We ran GGA-PBEsol on VW2Pd12 in I4/m and found that its density of states within about 0.4 eV of the Fermi energy is 0.810 states/eV per atom. We ran GGA-PBEsol on Ca3FeRuS8 in R3m and found that its density of states within about 0.4 eV of the Fermi energy is 0.477 states/eV per atom, its spin polarization near the Fermi level is -2.13 % and its maximum site-projected spin moment is 2.499 μB. We ran GGA-PBEsol on Ge4NdRh6 in P-6m2 (at 8 GPa) and found that its density of states within about 0.4 eV of the Fermi energy is 0.396 states/eV per atom. When monoclinic NbSn<sub>2</sub>PtTe<sub>7</sub>Se in Pm (-2.25% [001] uniaxial strain) is calculated with GGA-PBEsol, the density of states within about 0.4 eV of the Fermi energy is 0.556 states/eV per atom, the strain energy is 2.754 meV per atom and the longitudinal stress in uniaxial tension (+) or compression (−) is -1.349 GPa. When tetragonal NbRu<sub>2</sub>Al in P4/mmm (ordered, space group P4/mmm, 33% unlike pairs) is calculated with r²SCAN, the density of states within about 0.4 eV of the Fermi energy is 0.317 states/eV per atom and the energy per atom referenced to the Fm-3m atomic arrangement is 93.17 meV per atom. When cubic MnCu<sub>4</sub>In in F-43m (all spins aligned parallel) is calculated with DFT-LDA, the density of states within about 0.4 eV of the Fermi energy is 0.427 states/eV per atom, the spin polarization near the Fermi level is -9.45 % and the maximum site-projected spin moment is 3.577 μB. In experiments on MnCu4In (P63mc), the ordered moment is 4.5 μB (for Mn, at 22 K, by neutron diffraction). When trigonal Co<sub>9</sub>AuSn<sub>2</sub> in P-3m1 is calculated with r²SCAN, the density of states within about 0.4 eV of the Fermi energy is 0.792 states/eV per atom, the spin polarization near the Fermi level is -60.09 % and the maximum site-projected spin moment is 2.107 μB. We ran r²SCAN on orthorhombic BaAu<sub>2</sub>VSe<sub>4</sub> in I222 (spins antiparallel between neighbouring (110) planes) and found that its density of states within about 0.4 eV of the Fermi energy is 0.255 states/eV per atom and its maximum site-projected spin moment is 1.203 μB.